CoCl3 in C2/m was studied in r2SCAN meta-GGA, where its computed direct band gap equals 1.417 eV. LaYO3 in Imma (+1% biaxial strain in the (100) plane) was studied in DFT (PBEsol), where its computed direct band gap equals 3.637 eV. C12H12N2Te2 in P-1 (at a pressure of 6 GPa) was studied in B3PW91, where its computed direct band gap equals 2.300 eV. Within HSE06 hybrid DFT, SnSe in I4/m (+0.8% biaxial strain in the (001) plane) is found to have a computed direct band gap of 1.834 eV. Experiment gives unstrained SnSe (orthorhombic layered Pmcn, Pnma) a smallest direct gap of 1.05 eV (300 K, polarised white-light reflection/transmission). CH3N3O2S in P-1 (at a pressure of 1 GPa) was studied in HSE06+D3(BJ), where its computed direct band gap equals 5.825 eV. Within HSE06+D3, C6H2Br2N2O in P2_12_12_1 (at a pressure of 4 GPa) is found to have a computed direct band gap of 2.697 eV. In2AlN3 in I4/mmm was studied in BLYP, where its computed direct band gap equals 1.729 eV. MgSe2 in C2/c was studied in HSE06 hybrid DFT (remark: doubtful), where its computed direct band gap equals 0.687 eV.